Simulation summary

Q: What does HSE06+D3(BJ) give for HfTiS2Se2 (P3m1, No. 156)?
A: The calculated widest gap near the Fermi level is 0.749 eV and the calculated gap between filled and empty levels is 0.749 eV.

Task: estimate the HSE06 result for BaCa2PSb (P4mm, No. 99).
Answer: shear modulus (Hill average) 11.89 GPa, Young's modulus (Hill average) 31.22 GPa, elastic constant C11 61.45 GPa, elastic constant C12 11.91 GPa, elastic constant C13 22.29 GPa and elastic constant C33 27.86 GPa

Q: What does HSE12s give for the MgSc2Ni(110) surface (P4/mmm, No. 123) (t_film = 4.5 Å) (remark: doubtful: it includes the strain energy of another functional's geometry)?
A: The surface energy is 1.14 J/m².

Task: estimate the r2SCAN result for the ordered Cd0.25Zn0.75S(010) surface (Cm, No. 8) (t_film = 7.7 Å).
Answer: calculated band gap 2.88 eV
Experimentally, Cd0.25Zn0.75S (alloy, P63mc) has a band gap of 3.2 eV (film, optical absorption).

Q: What does SCAN+rVV10 give for S substituting for Se (site 1 of 3) in Hg4Zn2Se3Te3 (Pm) (1 in 6) (remark: doubtful: it includes the strain energy of another functional's geometry)?
A: The substitution energy is -0.07 eV.

Task: estimate the LDA result for Ga6P3As2Sb (Cm).
Answer: calculated gap between filled and empty levels 0.169 eV and calculated widest gap near the Fermi level 0.271 eV

Task: estimate the HISS result for the ScHfN(11-20) surface (P3m1, No. 156) (t_film = 4.8 Å) (remark: doubtful: it includes the strain energy of another functional's geometry).
Answer: surface energy 2.08 J/m²

Q: What does PBEsol give for Cs2HgSnTe4 (I-42m, No. 121)?
A: The bulk modulus is 16 GPa.

Q: What does r2SCAN+SOC give for a neutral vanadium vacancy defect in Zr2V3W (R-3m, No. 166) (24-atom supercell, referenced to the pure elements)?
A: The formation energy is 2.78 eV.

Q: What does PBEsol give for In6Bi2SbSe3 (C2/m)?
A: The transverse speed of sound in a polycrystal is 1.822 km/s and the elastic Debye temperature is 202.7 K.

Q: What does r2SCAN give for BiSO3F (P2_1/m, No. 11) (remark: doubtful)?
A: The electron effective mass is 0.98 electron masses.

Q: What does PET-MAD-S 1.6 (machine-learned potential) give for Mg2PdAu3Zn10 (Cm, No. 8)?
A: The transverse speed of sound in a polycrystal is 1.840 km/s and the elastic Debye temperature is 244.6 K.